Computed values

Calculations on a two-dimensional (2D) nanosheet of MoWTe$_{4}$ (Pm, #6) (2 layers) with LDA (remark: doubtful) yield a WF of 4.58 eV.
With optB88-vdW, we obtain for the (100) surface of Pt$_{2}$GeSi (Pmn2$_{1}$, #31) (7.3 Å film) a WF of 5.00 eV.
With LDA, we obtain for the (001) surface of Au$_{2}$Pd (Cmcm, #63) (8.2 Å film) a WF of 5.54 eV.
With PBE, we obtain for the (010) surface of TaNb3AsP3 (Cm) (5.0 Å film) a WF of 4.56 eV.
With PBE, we obtain for a C-for-P substitution (site 1 of 2) in a sheet of Ge$_{4}$P$_{2}$BrCl (12.5% C) a WF of 5.57 eV.
With LDA+SOC, we obtain for a two-dimensional (2D) nanosheet of BiSbTe$_{3}$ (R3m, #160) (2 layers) a WF of 5.08 eV.
Calculations on a two-dimensional (2D) nanosheet of CrVCl$_{6}$ (R3, #146) (1 layer) with PBE yield a WF of 5.91 eV.
Calculations on the (010) surface of CrTiH (Amm2, #38) (4.8 Å film) with PBEsol (remark: doubtful) yield a WF of 3.96 eV.
With PBE+D3(BJ), we obtain for a two-dimensional (2D) nanosheet of WNbTe₄ (Pmn2₁, orthorhombic) (thickness of 4 layers) a WF of 4.78 eV.
With r2SCAN, we obtain for the (100) surface of D022 Al$_{3}$V (3.7 Å film) a WF of 4.47 eV.
Calculations on the (001) surface of MoFeSi$_{2}$ (P2$_{1}$, #4) (4.7 Å film) with PBEsol yield a WF of 4.00 eV.
Calculations on the (001) surface of Fe (Fm-3m) (8.5 Å film) with r2SCAN (remark: doubtful) yield a WF of 4.96 eV. Measurements on Fe (Im-3m) find a work function of 4.67 eV ((001) face).
Calculations on the (11$\bar{2}$0) surface of Ge$_{2}$SiC (P3m1, #156) (5.4 Å film) with RPBE yield a WF of 4.88 eV.
Calculations on a thin film exposing the (11$\bar{2}$0) face of TaVC$_{2}$ (about 9 Å thick ({110} on the underlying cubic axes), with Mo for the outermost V) with PBEsol yield a WF of 4.44 eV.
With vdW-DF-C09, we obtain for a thin film exposing the (10$\bar{1}$0) face of Sn$_{2}$ZnNi (about 7 Å thick, with Al for the outermost Sn) a WF of 4.12 eV.
Calculations on the (100) surface of Al$_{4}$Sr (I4/mmm, #139) (4.4 Å film) with PBE yield a WF of 3.27 eV. In the lab, Al4Sr (body-centred tetragonal, I4/mmm) shows a work function of 3.05 eV (film, (001) face, UPS secondary electron cutoff).